Calculated properties

formula & space group & system & measured & theory & remark & result \\
\hline
ScRhIn5 & P4/mmm & - & - & HSE & - & electronic density of states near the Fermi level (within about 0.2 eV) 0.248 states/eV per atom \\
Sr2Fe2BiAsN & Cm & - & - & r²SCAN & - & total magnetic moment per atom 0.0 μ_B/atom \\
PtSn₄ & Ccce & under uniaxial strain of +1% in the [100] direction & - & PET-OMat-S (machine-learned potential) & - & total energy per atom referenced to zero strain 0.526 meV per atom; uniaxial stress σ (positive in tension) 0.725 GPa \\
fcc Ar & Fm-3m & at 1.5 GPa & Ar (Fm-3m) at ambient pressure: band gap = 14.2 eV (exciton series limit in absorption and reflection) & DSH & - & calculated minimum direct band gap 14.37 eV \\
PbH4 & C2/c & at 1 GPa & - & evGW@r²SCAN & - & calculated minimum direct band gap 7.067 eV \\
Ca₂GeO₄ & Ama2 & fixed Sr₂GeO₄ cell & - & GGA-PBEsol & doubtful & orientationally averaged effective hole mass (harmonic average) 1.139 m_e \\
AgCd₅ & I4/mcm & - & - & PET-MAD-S 1.6 (machine-learned potential) & - & lowest zone-center optical phonon frequency (negative if imaginary) 30.17 1/cm \\
CaIn₃ & Pm3̄m & - & - & PET-MAD-S 1.6 (machine-learned potential) & - & average volume per atom 26 A^3/atom \\
NbS2 & R-3m & +4.5% uniaxial strain along [1-100] & - & rVV10 & - & average volume per atom 21 A^3/atom \\
Y3Co7Ir2 & R-3m & - & - & BEEF-vdW & - & total magnetic moment per atom 0.6 μ_B/atom \\
CdF₆Hf & Fm3̄m & - & - & PET-OMAD-S (machine-learned potential) & - & average volume per atom 19 A^3/atom \\
Na3AsS4 & I-42m & - & - & PET-OMAD-S (machine-learned potential) & doubtful: it relaxed to a cell whose proportions differ from the given one's by over 8% & K_0 23 GPa \\